DFT results

DFT-r2SCAN predicts that Tl2Ta3NbO11 [No. 15] has a bulk modulus B of 179 GPa.

DFT-r2SCAN gives Nb5MoNiCuB6 [No. 8] a bulk modulus B of 268 GPa.

DFT-r2SCAN gives Cd3(AsO4)2 [P21/c] a bulk modulus B of 63 GPa.

DFT-r2SCAN gives La3In2Ga3O12 [No. 230] a bulk modulus B of 149 GPa.

DFT-r2SCAN gives BaLaScZrO6 [No. 12] a bulk modulus B of 160 GPa.

r2SCAN+rVV10 gives vacancy-ordered double perovskite Cs2TeBr6 a bulk modulus B of 15 GPa. In the lab, Cs2TeBr6 (Fm-3m) shows a bulk modulus of 14 GPa (powder, synchrotron X-ray diffraction to 10.3 GPa in neon).

r2SCAN+rVV10 predicts that LiIrSn4 [I4/mcm] has a bulk modulus B of 85 GPa.

r2SCAN+U predicts that Y2NiGeO6 [No. 14] has a bulk modulus B of 193 GPa.

DFT-r2SCAN gives Zn2Si2SbAs3 [No. 5] a bulk modulus B of 71 GPa.

DFT-r2SCAN predicts that ZnGa2ZrN4 [No. 156] has a bulk modulus B of 193 GPa.

DFT-r2SCAN predicts that MgCu6Zn5 [No. 12] has a bulk modulus B of 121 GPa.

DFT-r2SCAN predicts that Ba2WO5 [No. 62] has a bulk modulus B of 90 GPa.

DFT-r2SCAN predicts that Ca2TiTa2N5 [No. 160] has a bulk modulus B of 225 GPa.

DFT-r2SCAN predicts that IrSi3As3 [No. 8] has a bulk modulus B of 121 GPa.

DFT-r2SCAN predicts that Sc3NiH4 [No. 123] has a bulk modulus B of 104 GPa.

r2SCAN+rVV10 predicts that (NH4)2K10NaZn6RhF28 [No. 1] has a bulk modulus B of 57 GPa.